{"formula": "ilmenite-type LiNbO3", "sg": "R-3", "xc": "GGA-PBEsol", "remark": "doubtful", "mean electron mass [m_e]": 2.27}
{"formula": "RhCo", "sg": "P-6m2", "case": "ε_biax = +2% in the (0001) plane", "xc": "rev-vdW-DF2", "net moment [μB/atom]": 1.22}
{"formula": "Ga2TeSe", "sg": "R3m", "case": "-0.75% biaxial strain in the (0001) plane", "xc": "PBE+D3(BJ)", "energy relative to the unstrained cell [meV/atom]": 1.008, "mean in-plane stress, positive in tension [GPa]": -0.712}
{"formula": "InAlO₃", "sg": "R32", "case": "ε_biax = -1% in the (10-10) plane", "xc": "HSE06@PBE", "calculated band gap [eV]": 4.27}
{"formula": "TiFe₃Ge₈", "sg": "C222", "xc": "GGA-PBEsol", "remark": "doubtful: it includes the strain energy of another functional's geometry", "energy of formation [eV/atom]": -0.16}
{"formula": "MgGePBi", "sg": "R3m", "xc": "PBE+D3(BJ)", "remark": "doubtful", "density of states within about 0.2 eV of the Fermi level [states/eV per atom]": 0.366}
{"formula": "KO4Cl", "sg": "F-43m", "xc": "PBEsol+D3(BJ)", "lowest optical phonon at the zone centre (negative if imaginary) [cm⁻¹]": -96.24}
{"formula": "L10 NiFe", "xc": "r²SCAN+rVV10", "net moment [μB/atom]": 1.75, "lab value": "NiFe (alloy, Fm-3m): saturation moment per atom = 1.64 μB (magnetic induction)"}
{"formula": "ZrTiC2", "sg": "R-3m", "xc": "GGA-PBE", "remark": "doubtful: it includes the strain energy of another functional's geometry", "energy relative to the C2/m structure [meV/atom]": -14.16}
{"formula": "TaVN₂", "sg": "P-6m2", "xc": "GGA-PBE", "remark": "doubtful", "density of states within about 0.2 eV of the Fermi level [states/eV per atom]": 0.086}
{"formula": "V₃Cu₃O₈", "sg": "R-3m", "xc": "r²SCAN", "calculated gap between filled and empty bands at the mesh's k-points, which can be wider than the band gap (0 if under 0.1 eV) [eV]": 0.00}
{"formula": "AuIn₄", "sg": "I4/mmm", "xc": "r²SCAN", "density of states within about 0.2 eV of the Fermi level [states/eV per atom]": 0.368}